Calculated properties

With DFT (PBEsol), we obtain for TaGaO4 (C2/m) an εs of 12.9.

Calculations on B1 SrSe with DFT (PBEsol) yield an εs of 11.5. In the lab, it shows a static permittivity of 8.5.

With DFT (PBEsol), we obtain for Rb2KTa2NbO9 (P3m1) an εs of 72.1.

Calculations on RaBa3F8 (Pm-3m) with r2SCAN+D3(BJ) yield an εs of 7.6.